r²SCAN+U predicts that MnThO3 (Pnma) has a B_0 of 146 GPa.
r²SCAN gives ScGaAl₂O₆ (R3) a B_0 of 224 GPa.
r²SCAN+U predicts that VSbO4 (I41md) has a B_0 of 217 GPa.
r²SCAN+U gives FeCmO₃ (R3c) a B_0 of 156 GPa.
r²SCAN+U predicts that KTiF₄ (Pnma) has a B_0 of 36 GPa.
r²SCAN+rVV10 predicts that NbSe3 (P21/m) has a B_0 of 45 GPa.
r²SCAN predicts that Na₄Mg₄Pb₃ (C2/m) has a B_0 of 25 GPa.
r²SCAN+rVV10 predicts that Ba₂Ag₂PbBi₂Te₄ (P3̄m1) has a B_0 of 39 GPa.
r²SCAN gives ThN (P6₃/mmc) a B_0 of 172 GPa. Experimentally, ThN (Fm-3m) has a bulk modulus of 175 GPa (high-pressure X-ray diffraction).
r²SCAN+U gives Mn₄Fe₆O₁₅ (C2/c) a B_0 of 200 GPa.
r²SCAN gives Fe₆Ge₂B (P6̄2m) a B_0 of 180 GPa.
r²SCAN+U gives La₈Ti₅Tc₃O₂₈ (R3̄m) a B_0 of 175 GPa.
PBEsol predicts that K₂Ba₂Fe₃Ru₅As₄P₄ (Cmm2) has a B_0 of 62 GPa.
r²SCAN predicts that HfVPt6 (Fm-3m) has a B_0 of 247 GPa.
r²SCAN gives As₂Se₃ (Pbcn) a B_0 of 10 GPa. Measurements on As2Se3 (amorphous) find a bulk modulus of 14 GPa (adiabatic).
r²SCAN gives LiBa₂TcO₆ (Fm3̄m) a B_0 of 95 GPa.